Tl2PdO2 [Cmc21, no. 36]
functional: HLE17
electron band mass: 0.44 mₑ

CdCo3Al2 [P4/mmm, no. 123]
functional: PBEsol
second-order elastic constant C33: 233.9 GPa
second-order elastic constant C44: 127.3 GPa
direction-averaged ωp: 3.719 eV
in-plane Drude plasma frequency: 3.903 eV
c-axis Drude plasma frequency: 3.319 eV
direction-averaged ρλ: 14.63 10⁻¹⁶ Ω m²

GaB2NP2 [P3m1]
functional: rSCAN
electron band mass: 0.24 mₑ

α-SnS [Pnma], -1.5% biaxial strain in the (001) plane
functional: PBEsol
remark: doubtful: it relaxed to a cell whose proportions differ from the given one's by over 8%
atomic volume: 23.1 Å³ per atom
observed: unstrained SnS (Pnma): volume 24.31 Å³/atom (diffraction)